Within DFT-r2SCAN, Li2TaNbO6 (#146) is found to have a crystallographic density Dx of 6.05 g/cc, a signed distance to the hull of all other phases (positive above) of 2 meV per atom and a cohesive energy of the solid of 6.33 eV atom⁻¹.
Within DFT-HSE06, GeSi6C7 (#173) is found to have a computed bandgap of 3.2 eV.
Within DFT-r2SCAN, BiZn6Al6Ir5O24 (#164) is found to have a bulk modulus of 179 GPa.
WFeIr2 (#63) was studied in DFT-r2SCAN, where its modulus of elasticity in shear equals 151 GPa and its elastic modulus equals 387 GPa.
GeSi2O6 (#62) was studied in r2SCAN+rVV10, where its vertical energy gap from the conduction band edge to the next band up equals 0.33 eV, its minimum energy spacing between the highest and second-highest valence bands near the band edge equals 0.00 eV, its hole effective mass in the lightest direction equals 1.22 mₑ, its magnitude of the exchange splitting of the valence band edge equals 0.00 eV and its separation ΔE between the top valence band and the next lower band at the hole band edge equals 0.00 eV.
MgHfZr2N4 (#139) was studied in DFT-r2SCAN, where its net spin moment equals 0.0 μ_B/atom.
Within r2SCAN+rVV10, LiAlC (#166) is found to have a net spin moment of 0.0 μ_B/atom.
Within DFT-r2SCAN, Ti3Ta18Nb3Hg5Cd (#35) is found to have a crystallographic density Dx of 14.31 g/cc, a signed distance to the hull of all other phases (positive above) of 55 meV per atom and a density of states at the Fermi level of 0.97 per eV per atom.
Within DFT-HSE06, GaAl3O6 (#8) is found to have a computed minimum direct band gap of 5.88 eV and a computed electronic band gap Eg with SOC included of 5.71 eV. In the lab, GaAl3O6 (alloy, R-3c) shows a band gap of 7.88 eV (film, XPS energy-loss onset).
Within DFT-HSE06, TbInSe2 (#166) (remark: 4f levels left out) is found to have a computed minimum direct band gap of 2.04 eV and a computed electronic band gap Eg with SOC included of 1.21 eV.
Heusler ScPd2Sn was studied in DFT-r2SCAN, where its volume per atom equals 17 Å^3/atom. As measured, it has a volume of 17.19 Å³/atom (diffraction).
Within DFT-r2SCAN, SrIr3Te6 (#162) is found to have a bulk modulus of 42 GPa.
K12BaY13BiS25 (P1) was studied in DFT-r2SCAN, where its volume per atom equals 26 Å^3/atom.
Within r2SCAN+rVV10, GaTi2VO8 (Pmma) is found to have a net spin moment of 0.0 μ_B/atom.
Zr2SeS (#86) was studied in DFT-r2SCAN (remark: the magnetic order is undecided), where its net spin moment equals 0.1 μ_B/atom.
Within QSGW with the vertex, Mg2P2Se6 (#148) is found to have a vertex-corrected QSGW band gap of 3.88 eV and a minimum vertical gap Eg,dir at the vertex-corrected QSGW level of 3.88 eV.
Ag2MgI4 (#82) was studied in r2SCAN+rVV10, where its modulus of elasticity in shear equals 6 GPa and its elastic modulus equals 16 GPa.
BiCu4AsI4 (#160) was studied in the study of doping limits (r2SCAN+rVV10, against HSE06's band edges), where its EC − EF at the n-type doping limit equals 1.36 eV.
The (121) surface of orthorhombic CsPbBr3 (Pnma) was studied in r2SCAN+rVV10 (remark: perhaps lowered by a distortion), where its surface energy γ equals 0.2 J m⁻².
VMo7PdAu3 (#12) was studied in DFT-r2SCAN, where its volume per atom equals 16 Å^3/atom.
Within DFT-r2SCAN, Fe2TaSi (Fm-3m) is found to have a volume per atom of 12 Å^3/atom.
Within r2SCAN+rVV10, La2BeB7 (Pnma) is found to have a ΔEf of -0.5 eV atom⁻¹.
Within r2SCAN+rVV10, OsTe2 (Pa-3) is found to have a ΔEf of -0.2 eV atom⁻¹.
Within DFT-r2SCAN, Ta5W17GeSb (P4mm) is found to have a computed bandgap of 0.0 eV.